First-principles data

compound; space group; system; method; result; experimental value
rubidium calcium bromide (Rb3Ca2Br7); I4/mmm; -; r2SCAN+rVV10; B0 20 GPa; -
Ca3Si2Te6; P-31c; (10-12) surface; DFT-r2SCAN; surface energy γ 0.43 J/m²; -
marcasite NaO2; -; -; r2SCAN+rVV10; volume 12.8 Å³ per atom; volume 13.53 Å³/atom (diffraction)
calcium silicide (Ca5Si3); I4/mcm; (102) surface; DFT-r2SCAN; surface energy γ 0.82 J/m²; -
barium calcium telluride (BaCa4Te5); C2/m; -; r2SCAN+rVV10; calculated VBM–CBM gap 1.83 eV; -
CsRb3MgBr6; R-3c; -; r2SCAN+rVV10; energy relative to competing phases 21 meV per atom; -
Ag5Cd4CuGa2In8Li4S24; P-4; -; DFT-r2SCAN; net magnetic moment μ 0.00 μB per atom; -
ZnAlON; R32; -; DFT-HSE06; calculated minimum direct band gap 3.51 eV; -